Computed values

We ran HSE06@PBE on Cs4ZrSnI12 (R-3m, No. 166) and found that its calculated band gap is 1.36 eV.
When CrTaN2 (R-3m, No. 166) is calculated with MACE-MPA-0 (machine-learned potential) (remark: without LO-TO splitting), the top zone-centre optical mode is 529 cm^-1.
When CdInAlO4 (R3m, No. 160) (under biaxial strain of +1.6% in the (11-20) plane) is calculated with MACE-MPA-0+D3(BJ) (machine-learned potential), the mean atomic volume is 12.6 A^3/atom.
We ran LDA on a two-dimensional (2D) nanosheet of PbSe (remark: without LO-TO splitting) and found that its top zone-centre optical mode is 174 cm^-1.
We ran MACE-MPA-0 (machine-learned potential) on anti-K2NiF4-type Sr4Sb2O and found that its ΔE_f is -1.62 eV atom⁻¹.
We ran PET-OMat-S (machine-learned potential) on ordered Sr0.5Ca0.5RuO3 (I-42m, No. 121) (-1.5% axial strain in the [110] direction) and found that its mean atomic volume is 12.0 A^3/atom.
When ZrSe (P63/mmc, No. 194) is calculated with PBE, the mean atomic volume is 20.1 A^3/atom.
We ran SevenNet-l3i5 (machine-learned potential) on GaAl2F9 (P4/mmm) (-1.5% uniaxial strain along [110], other dimensions held) and found that its strain energy per atom is 1.883 meV atom⁻¹ and its stress along the uniaxial loading direction (positive for tension) is -3.212 GPa.
When nitratine (NaNO3) is calculated with PBEsol, the G_Hill is 13.51 GPa, the polycrystalline Young's modulus (Hill) is 35.20 GPa, the elastic constant C11 is 62.57 GPa, the elastic constant C12 is 23.97 GPa and the elastic constant C13 is 20.06 GPa. When NaNO3 (R-3c) is measured, the shear modulus is 12 GPa (nitratine, single crystal, 298 K, isotropic average), the C11 is 54.6 GPa (nitratine, single crystal, 298 K), the C12 is 18.9 GPa (nitratine, single crystal, 298 K) and the C13 is 18 GPa (by ultrasonic pulse echo, on a single crystal).
When ordered PbHf0.5Zr0.5O3 (R3m, No. 160) is calculated with vdW-DF-cx, the m_e* is 0.36 m_0.
When cubic LaAlO3 (Pm-3m) (+1.5% uniaxial strain along [110]) is calculated with r²SCAN+D3(BJ), the mean atomic volume is 10.9 A^3/atom. Measurements on unstrained LaAlO3 (Pm-3m) find a volume of 11.11 Å³/atom (diffraction).
We ran r²SCAN0 on Y2ScInN4 (P4mm) and found that its calculated smallest valence-to-conduction band gap at the same k-point is 2.459 eV.
When Mg3AlGaO6 (R3m) is calculated with PBEsol (remark: doubtful), the harmonic mean of the directional hole effective masses is 3.760 m_0.
We ran PBE+U on SrNi2HfO6 (R-3c) and found that its mean atomic volume is 14.1 A^3/atom.
When ordered Ba0.5Sr0.5AlAs (Pm, No. 6) is calculated with MACE-MPA-0 (machine-learned potential), the frequency of the lowest Γ-point optical mode (negative values denote imaginary frequencies) is 66.14 cm^-1.
When zinc-blende BeSe (F-43m) is calculated with PBEsol, the relative permittivity ε_r (electronic contribution, averaged over directions) is 6.122, the mean long-wavelength refractive index is 2.474 and the signed birefringence (n_ε − n_ω) is 0.000. In experiments on BeSe (F-43m), the electronic permittivity is 6.1.